Computed values

* trigonal SnGe2SeTe2(11-20) (P3m1), 6.3 Å thick: LAK electron affinity (EA) 4.13 eV
* hexagonal LiMgCo12P8 (P-6m2): r2SCAN density of states within about 0.4 eV of the Fermi energy 0.531 states/eV per atom, ΔE_mix vs. P-6m2 MgCo6P4 and P-6m2 LiCo6P4 -1.753 meV atom⁻¹
* orthorhombic HfTiTe10 (Amm2), 2D sheet, 2-layer: PBE (remark: doubtful) work function 3.83 eV
* monoclinic InSe (C2/m), 2D sheet, 4-layer: PBE+D3 electron affinity (EA) 4.08 eV; vs measured: InSe (layered, R3m): electron affinity 4.45 eV (few layers)
* SnPt2S6, Se substituting for S (next to 1 Pt and 2 Sn) in a sheet, 1 in 18: PBEsol (remark: doubtful) ionization potential (IP) 6.00 eV
* CuPt-type Ga2AsSb(11-20), 4.2 Å thick: PBE+D3(BJ) electron affinity (EA) 3.83 eV
* cubic AlIn3Sb4 (P-43m): MS2 volume 33.2 Å^3/atom
* alpha-PbF2 (Pnma), (001) surface, 15.7 Å film: RPBE electron affinity (EA) 1.93 eV
* La6TiVO12 (P-62m): r2SCAN magnetization M 0.12 Bohr magnetons per atom
* rhombohedral GeSb2Se4 (R3m), 2D sheet, 1L: r²SCAN+rVV10 (remark: doubtful) electron affinity (EA) 4.69 eV
* trigonal Ti3Ta3Al2C4 (P-3m1), neutral titanium vacancy (3-fold site), calculated in a cell of 48 atoms: PBEsol average displacement of first-nearest-neighbor atoms away from the defect site 0.031 Å, maximum host-atom displacement Δr_max 0.056 Å
* trigonal NbSeTe (P-3m1), 2D sheet, 1L: rev-vdW-DF2 calculated band gap 0.00 eV
* YRh2Ge2 (I4/mmm), (100) surface, 8.2 Å film: r²SCAN+rVV10 work function 4.29 eV
* C49 ZrSi2, zinc substitutional on silicon (next to 4 Si and 4 Zr), 1-in-20 doping, with +1.2% equibiaxial strain parallel to (001): LDA density of states within about 0.4 eV of the Fermi energy 0.229 states/eV per atom
* rhombohedral TiBr3 (R-3): PBE+D3(BJ) ΔHf -1.45 eV atom⁻¹; vs measured: formation enthalpy -551.9 kJ/mol (trigonal, 298 K)
* tetragonal TiV4Si3(101) (I4/mcm), 10.6 Å thick: PBE mean NN distance 2.463 Å, film thickness (nucleus to nucleus) 9.034 Å, min. internuclear distance 2.398 Å
* trigonal PtNiSi (P3m1), neutral nickel vacancy (13-fold site), supercell size: 24 atoms, reference: pure elements: SevenNet-0 (machine-learned potential) defect formation energy 1.04 eV
* InBi, (100) thin film, thickness ~7 Å, Sb replacing the outermost Bi atoms: PBE mean NN distance 3.132 Å, thickness between the outermost atoms 5.039 Å, substituent–host NN distance in the slab 3.046 Å
* Mg2CdZnO4 (P3m1): PBEsol unit cell dimension a 3.325 Å, unit-cell edge length c 10.78 Å
* chalcopyrite LiGaSe2: PBEsol elastic constant C13 34.97 GPa, elastic constant C33 52.70 GPa, elastic constant C44 25.45 GPa, VRH Poisson's ratio 0.317, longitudinal sound velocity vl (polycrystalline) 3.829 km s⁻¹, aggregate shear-wave velocity VS 1.982 km s⁻¹
* α-MgH2(001), 6.0 Å thick: HSE06@PBE ionization potential (IP) 6.38 eV
* monoclinic ZrTiO4(010) (P2_1/m), 7.2 Å thick: PBEsol ionization potential (IP) 7.14 eV
* trigonal NbSiC2 (P3m1), zirconium substitutional on niobium, 1 in every 9 substituted: PBEsol density of states within about 0.4 eV of the Fermi energy 0.427 states/eV per atom
* Heusler MnNi2Sn (Fm-3m), (110) surface, 8.4 Å film: PET-OMat-S (machine-learned potential) surface energy per unit area 1.28 J/m2
* tetragonal BeZnO2 (I-42d), gold substitutional on zinc, 1 in every 10 substituted: PBE0@PBE (remark: doubtful) calculated largest energy gap near the Fermi level 2.258 eV
* orthorhombic NaAlAsI(110) (Fmmm), 5.9 Å thick: PBE electron affinity (EA) 3.73 eV
* tetragonal Ni2TlS2 (I4/mmm): LAK density of states within about 0.4 eV of the Fermi energy 0.900 states/eV per atom
* Lu2CdS4 (I41/amd), Hf substituting for Lu, 1 in 8: PBEsol (remark: doubtful) total magnetization of the cell 0.285 Bohr magnetons, maximum local spin moment 0.071 Bohr magnetons
* MnS (R-3m): PBEsol calculated largest energy gap near the Fermi level 0.389 eV, calculated energy gap between occupied and unoccupied states 0.389 eV
* D019 Mg3Cd: WC calculated band gap 0.00 eV
* hexagonal Co3Si(0001) (P6_3/mmc), 3.9 Å thick: LDA magnetization M 1.03 Bohr magnetons per atom
* LiTa2S4 (P-3m1), sheet, 2 layers: LDA work function 6.01 eV